Computed values

Formula	Space group	experimental value	Theory	Formation enthalpy [eV per atom]
Li2Pd	Fm-3m	-	r2SCAN	-0.1
germanium disulphide (GeS2)	I-42d	GeS2 (P21/c): formation enthalpy -125 kJ/mol (at 298 K, by fluorine bomb calorimetry)	HSE06	-0.4
Sc10Ti13N27	C2/m	-	PBEsol	-1.7
Cu7MnFe10O24	C2/m	-	r2SCAN	-1.4
ScBeCH	P63mc	-	r2SCAN	-0.5
Zr2SiN4	Pmma	-	r2SCAN	-1.6
Mg4Ni2GeO8	I4/mmm	-	r2SCAN+U	-2.4
Zr(HPO4)F2	Pma2	-	r2SCAN+rVV10	-2.9
Mn2GeTaSe6	P3	-	r2SCAN+rVV10	-0.7
B2As	C2/m	-	r2SCAN	-0.2
ScTeI	Pmmn	-	r2SCAN+rVV10	-1.4
Ge2S3F2	C2/c	-	r2SCAN+rVV10	-1.2
Sb2Te2S	R-3m	-	vdW-DF3-opt2	-0.2
Zn3NiTe5	P3	-	r2SCAN+rVV10	-0.4
Cr6GaGe	Pm-3	-	r2SCAN	0.0
PtWCl6	P-1	-	r2SCAN+rVV10	-0.9